DFT results

DFT-PBEsol run on Ga4AlAs5 (space group Imm2), (100) surface, 6.0 Å film finished: calculated minimum direct band gap = 0.473 eV; vs measured: Al0.2Ga0.8As (alloy, F-43m): band gap = 1.76 eV (film, low temperature, -400 mV bias, photocurrent onset)
HSE06@PBE run on Pb2SSe (space group P4/mmm), (110) slab, 9.0 Å film finished: calculated minimum direct band gap = 1.254 eV; vs measured: bulk PbS0.5Se0.5 (alloy, Fm-3m): band gap = 0.33 eV (300 K)
vdW-DF-cx run on Ge2SSe (space group Pmc2_1), sheet, 1 layer finished: calculated minimum direct band gap = 1.392 eV; vs measured: bulk Ge2SSe (alloy, Pnma): smallest direct gap = 1.38 eV (polarised absorption and photoreflectance)
HSE06@PBE run on wurtzite BeO, (11-20) slab, 10.8 Å film finished: calculated minimum direct band gap = 7.649 eV; vs measured: bulk BeO (P63mc): band gap = 10.6 eV
HSE06@PBE run on alpha-SnSe, sheet, 3 layers finished: calculated minimum direct band gap = 1.361 eV; vs measured: bulk SnSe (orthorhombic layered Pmcn, Pnma): smallest direct gap = 1.05 eV (300 K, polarised white-light reflection/transmission)
HSE06@PBE run on Ge5Si (space group Imm2), (010) surface, 18.1 Å film, hydrogen-capped finished: calculated minimum direct band gap = 1.420 eV
PBE+D4 run on Cd3Hg2Te5 (space group I-4m2) finished: calculated minimum direct band gap = 0.242 eV
HSE06@PBE run on 1T-HfSe2 (space group P-3m1) finished: calculated minimum direct band gap = 2.243 eV; vs measured: smallest direct gap = 2.02 eV (1T, reflectivity)